Calculated properties

Compound & Symmetry & Case & Method & Remark & Result & experiment \\
\hline
A15 PdV₃ & - & titanium at the vanadium position (Ti(V)), 1/24 substitution & MACE-MPA-0 (machine-learned potential) & - & energy of substitution -0.32 eV & - \\
TiSi₄TaC₆ & P3m1, trigonal & gallium at the silicon position (GaSi) (site 1 of 4), 1/16 substitution & DFT (r2SCAN) & - & energy of substitution 1.15 eV & - \\
AlAg₂Mn₂S₆ & - & (010)-oriented slab, ~10 Å thick, indexed on the ordered crystal's axes, outermost S replaced by O & DFT (r2SCAN) & - & vacuum work function 5.87 eV & - \\
ZnRhY & P-62m, hexagonal & - & MS-PBEl & - & computed band gap E_g 0.00 eV & - \\
TiCa₄N₄ & P-1, triclinic & tantalum at the titanium position (TaTi), 1/4 substitution & DFT (r2SCAN) & doubtful & computed maximum bandgap in the neighbourhood of the Fermi energy 1.689 eV & - \\
Co₅Hf₄Y(101) surface & P4/mmm, tetragonal & 9.2 Å slab & DFT (r2SCAN) & - & D(E) averaged from about 0.2 eV below to about 0.2 eV above E_F 0.416 states/eV per atom; spin polarization near E_F 38.07 %; maximum spin magnetic moment on a single atom 1.510 Bohr magnetons & - \\
In₂ScYN₄(010) surface & P2₁/m, monoclinic & 8.3 Å slab & HISS & - & ionisation energy 4.59 eV & - \\
ZnRh₂LaSi & P4/nmm, tetragonal & - & hybrid DFT (HSE06) & - & D(E) averaged from about 0.4 eV below to about 0.4 eV above E_F 0.329 states/eV per atom & - \\
ordered PbS₀.₈Se₀.₂ & I4/m, tetragonal & - & DFT (PBEsol) & - & C33 146.9 GPa; C44 18.93 GPa; Poisson's ratio (Voigt–Reuss–Hill average) 0.269; longitudinal sound velocity v_l (polycrystalline) 3.592 km/s; S-wave velocity of the polycrystalline material 2.019 km/s; elastic Debye temperature θ_D 225.1 K & - \\
Al₃AuCa₃Ge₂ & P31m, trigonal & neutral germanium on the aluminum site (GeAl), 27 atoms/cell & DFT (PBEsol) & - & D(E) averaged from about 0.4 eV below to about 0.4 eV above E_F 0.252 states/eV per atom & - \\
MoW₂S₄Se₂ & P-6m2, hexagonal & - & optB86b-vdW & - & computed maximum bandgap in the neighbourhood of the Fermi energy 1.020 eV; computed HOMO-LUMO energy gap ΔE_HL 1.020 eV & - \\
Hf3TaRu2 & P4/mmm & neutral Hf vacancy (8-fold site), 24-atom cell & DFT (r2SCAN) & - & D(E) averaged from about 0.4 eV below to about 0.4 eV above E_F 0.705 states/eV per atom & - \\
TiFe2Si & Fm-3m & - & DFT (r2SCAN) & - & length of lattice vector a 5.645 angstrom; calculated density 6.930 g/cm^3; avg. NN distance r_NN 2.444 angstrom; separation of the closest pair of atoms 2.444 angstrom & TiFe2Si (Fm-3m): a = 5.72 Å (film, X-ray diffraction) \\
Pt₂CuCa₇O₁₂ & C2, monoclinic & hydrogen at the oxygen position (HO) (site 3 of 6), 1/24 substitution & DFT (PBEsol) & - & net μ_spin per cell 1 Bohr magnetons; maximum spin magnetic moment on a single atom 0.438 Bohr magnetons & - \\
AgGeSiP3 & Cm & (010) surface, 7.5 Å film & MS-B86bl & - & ionisation energy 5.23 eV & - \\
AuPdLaCa(110) surface & F-43m, cubic & 5.1 Å slab & DFT (r2SCAN) & - & vacuum work function 2.64 eV & - \\
Ba2YAg3Bi4 & P-4m2 & neutral Y-on-Ba antisite, 30-atom cell & rev-vdW-DF2 & - & D(E) averaged from about 0.4 eV below to about 0.4 eV above E_F 0.425 states/eV per atom & - \\
GeSc2Te4 & I-4m2 & - & rSCAN & doubtful: it includes the strain energy of another functional's geometry & formation energy per atom -0.93 eV/atom & - \\
BeO & Pm-3n, cubic & - & PBE0 & - & computed maximum bandgap in the neighbourhood of the Fermi energy 7.815 eV; computed HOMO-LUMO energy gap ΔE_HL 7.815 eV & BeO (P63mc): band gap 10.59 eV (ground-state structure, not zinc-blende; at Γ) \\
UCu2Si2 & I4/mmm & Sr substituting for U, 1 in 5 & rVV10 & - & D(E) averaged from about 0.4 eV below to about 0.4 eV above E_F 0.869 states/eV per atom; spin polarization near E_F 64.68 %; net μ_spin per cell 9.299 Bohr magnetons; maximum spin magnetic moment on a single atom 2.083 Bohr magnetons & - \\
W₂Nb & P2₁/m, monoclinic & - & r²SCAN+rVV10 & - & cell volume per atom 16.4 Å³/atom & - \\
Cu₄Ni₃Co & Cmm2, orthorhombic & neutral cobalt vacancy (VCo), 32 atoms/cell & DFT (PBEsol) & - & D(E) averaged from about 0.4 eV below to about 0.4 eV above E_F 1.068 states/eV per atom; spin polarization near E_F -46.61 %; net μ_spin per cell 8.828 Bohr magnetons; maximum spin magnetic moment on a single atom 1.676 Bohr magnetons & - \\
Zn₂Hg₂CdS₅ & R3m, rhombohedral & - & Stillinger-Weber (force field) & - & compression modulus 81 GPa & - \\
Pd2AuZn6 & P-62m & (10-10) surface, 19.1 Å film & DFT (PBEsol) & - & vacuum work function 4.69 eV & - \\